{"formula": "Zr2Ti2Te7Se", "case": "two-dimensional structure", "xc": "PET-OMat-S (machine-learned potential)", "E_form [eV atom⁻¹]": -0.8}
{"formula": "orthorhombic hafnium(IV) oxide", "sg": "Pca21, orthorhombic", "case": "(100) surface plane, 5.2 Å thin film", "measured": "HfO2 (phase not stated): electron affinity = 2.7 eV", "xc": "HSE06@PBE", "EA [eV]": 2.8}
{"formula": "Rh-Al compound Rh2Al9", "case": "(001)-cut slab, thickness of about 9 Å, with substitution of the outermost Al by Pt", "xc": "DFT (PBEsol)", "work function [eV]": 4.7}
{"formula": "monoclinic Sc4InN5 (scandium indium nitride)", "sg": "C2/m, monoclinic", "case": "substitutional C impurity at the N site (CN) (next to 6 Sc), on 1 of 15 sublattice sites", "xc": "DFT (r2SCAN)", "energy of substitution [eV]": 4.2}
{"formula": "hexagonal W3MoSe8 (tungsten molybdenum selenide)", "sg": "P-6m2, hexagonal", "case": "neutral missing Se atom (VSe) (site 1 of 4), 36-atom supercell", "xc": "PBE+D3(BJ)", "mean radial displacement of the defect's first coordination shell (positive outward) [angstrom]": -0.078, "max. displacement of host atoms [angstrom]": 0.088}
{"formula": "NaNbO3", "sg": "R3c", "measured": "a = 5.481, c = 13.685 Å (12 K, neutron powder diffraction); NaNbO3 (orthorhombic, Pbcm): density = 4.55 g/cm³", "xc": "DFT (LDA)", "lattice parameter a [angstrom]": 5.428, "cell length c [angstrom]": 13.58, "mass per unit volume [g cm⁻³]": 4.712, "mean nearest-neighbor separation [angstrom]": 1.985, "shortest interatomic distance [angstrom]": 1.894}
{"formula": "2H-aluminum monophosphide", "case": "(10-10) surface plane, 10.0 Å thin film", "xc": "PBE+D3(BJ)", "EA [eV]": 3.9}
{"formula": "orthorhombic Rb-K-Ba-Sr compound RbKBaSr5", "sg": "Amm2, orthorhombic", "xc": "DFT (r2SCAN)", "mass per unit volume [g cm⁻³]": 2.293, "mean nearest-neighbor separation [angstrom]": 4.362, "lattice parameter a [angstrom]": 7.306, "unit cell dimension b [angstrom]": 8.886, "cell length c [angstrom]": 15.62, "avg. distance from Ba to its 12 NNs [angstrom]": 4.475}
{"formula": "cubic nickel disilicide", "sg": "Fm-3m, cubic", "case": "substitutional In impurity at the Si site (InSi), on 1 of 16 sublattice sites", "xc": "DFT (PBEsol)", "energy of substitution [eV]": 1.1}
{"formula": "tetragonal BST 50/50", "sg": "I4mm, tetragonal", "case": "substitutional As impurity at the O site (AsO) (5-fold site), 4.17% As substitution", "xc": "DFT (PBE)", "lattice parameter a [angstrom]": 5.509, "cell length c [angstrom]": 9.588, "avg. dopant–NN distance (2 neighbors) [angstrom]": 2.475, "change in average atomic volume [%]": 13.00}
{"formula": "KLaC2O6", "sg": "Pmn21", "case": "(100) surface, 10.2 Å film", "xc": "DFT (PBEsol)", "mean nearest-neighbor separation [angstrom]": 1.526, "film thickness (nucleus to nucleus) [angstrom]": 9.697, "shortest interatomic distance [angstrom]": 1.235}
{"formula": "monoclinic WMo3S8 (tungsten molybdenum sulfide)", "sg": "Cm, monoclinic", "case": "two-dimensional structure, N = 2 layers", "xc": "hybrid DFT (HSE06)", "theoretical electronic band gap [eV]": 1.8}
{"formula": "tetragonal Y-Sc-Cu compound YScCu2", "sg": "P4/mmm, tetragonal", "xc": "PET-OMAD-S (machine-learned potential)", "bulk modulus B0 [GPa]": 81}
{"formula": "Pd2GeSi", "sg": "Pmn21", "xc": "MACE-MPA-0 (machine-learned potential)", "E_form [eV atom⁻¹]": -0.5}
{"formula": "rhombohedral TiGePTe2", "sg": "R3m, rhombohedral", "case": "two-dimensional structure, number of layers: 1", "xc": "DFT (LDA)", "average DOS within approximately ±0.2 eV of the Fermi level [states/eV per atom]": 0.441}
{"formula": "hcp metallic silver", "case": "(11-20) surface plane, 8.8 Å thin film", "xc": "DFT (PBE)", "remark": "doubtful", "average DOS within approximately ±0.2 eV of the Fermi level [states/eV per atom]": 0.203}
{"formula": "orthorhombic AgCoGaO3 (silver cobalt gallium oxide)", "sg": "Pmn21, orthorhombic", "case": "(100) surface plane, 4.0 Å thin film", "xc": "DFT (PBE)", "mean nearest-neighbor separation [angstrom]": 1.956, "film thickness (nucleus to nucleus) [angstrom]": 3.446, "shortest interatomic distance [angstrom]": 1.842}
{"formula": "rhombohedral Li2TaNbO6 (lithium tantalum niobium oxide)", "sg": "R3, rhombohedral", "case": "substitutional As impurity at the O site (AsO) (site 1 of 2), on 1 of 24 sublattice sites", "xc": "DFT (PBEsol)", "remark": "doubtful: it includes the strain energy of another functional's geometry", "energy of substitution [eV]": 6.9}
{"formula": "rock-salt scandium monoselenide", "sg": "Fm-3m, cubic", "case": "(001) surface plane, 13.5 Å thin film", "xc": "rSCAN", "theoretical electronic band gap [eV]": 0.0}
{"formula": "Cs2MnHF5", "sg": "I4mm", "xc": "DFT (PBE)", "mean atomic volume [Å3/atom]": 21}
{"formula": "CoNiAl2", "sg": "P4/mmm", "case": "Ru substituting for Co, 1 in 8", "xc": "DFT (PBE)", "average DOS within approximately ±0.4 eV of the Fermi level [states/eV per atom]": 0.516}
{"formula": "CsRb3Ga4S8", "sg": "C2", "xc": "PBE+D3", "electron band mass [m0]": 0.32}
{"formula": "C11b NbSi2", "sg": "I4/mmm", "case": "Re substituting for Nb, 1 in 9", "xc": "PET-OMat-S (machine-learned potential)", "energy of substitution [eV]": -0.2}
{"formula": "orthorhombic SnGe4Si", "sg": "Imm2, orthorhombic", "xc": "PW91", "theoretical E_gap (HOMO-LUMO) [eV]": 0.043}
{"formula": "rhombohedral ScInN2 (scandium indium nitride)", "sg": "R-3m, rhombohedral", "case": "(11-20) surface plane, 6.6 Å thin film", "xc": "DFT (PBE)", "EA [eV]": 4.0}
{"formula": "perovskite caesium cadmium fluoride", "case": "substitutional In impurity at the Cd site (InCd), on 1 of 8 sublattice sites", "xc": "DFT (PBE)", "lattice parameter a [angstrom]": 4.564, "avg. dopant–NN distance (6 neighbors) [angstrom]": 2.195, "change in average atomic volume [%]": 1.097}
{"formula": "tetragonal Y-Al-In compound Y2Al5In", "sg": "I4/mmm, tetragonal", "xc": "optB88-vdW", "remark": "doubtful: it includes the strain energy of another functional's geometry", "mixing energy relative to YAl3 and YIn3 in the Pm-3m structure [meV/atom]": 32.85}
{"formula": "Ge3N4", "sg": "P31c", "case": "In substituting for Ge (site 2 of 2), 1 in 12", "xc": "DFT (r2SCAN)", "remark": "doubtful", "net spin magnetization integrated over the cell [Bohr magnetons]": 0.500, "maximum site-projected spin moment [Bohr magnetons]": 0.192}
{"formula": "rhombohedral Ge2SiN4", "sg": "R3m, rhombohedral", "case": "substitutional Cr impurity at the Ge site (CrGe) (4-fold site), on 1 of 8 sublattice sites", "xc": "DFT (PBEsol)", "net spin magnetization integrated over the cell [Bohr magnetons]": 1.999, "maximum site-projected spin moment [Bohr magnetons]": 1.807}
{"formula": "hexagonal TaNbC2 (tantalum niobium carbide)", "sg": "P-6m2, hexagonal", "case": "(11-20) surface plane, 5.5 Å thin film", "xc": "DFT (LDA)", "remark": "doubtful: it includes the strain energy of another functional's geometry", "surface energy σ [J m-2]": 2.5}
{"formula": "orthorhombic distrontium copper trioxide", "sg": "Immm, orthorhombic", "case": "(100) surface plane, 3.6 Å thin film", "xc": "DFT (PBE)", "average DOS within approximately ±0.2 eV of the Fermi level [states/eV per atom]": 0.393}
{"formula": "trigonal HfNbAlC (hafnium niobium aluminum carbide)", "sg": "P-3m1, trigonal", "case": "(10-10) surface plane, 11.1 Å thin film", "xc": "DFT (PBE)", "average DOS within approximately ±0.2 eV of the Fermi level [states/eV per atom]": 0.587}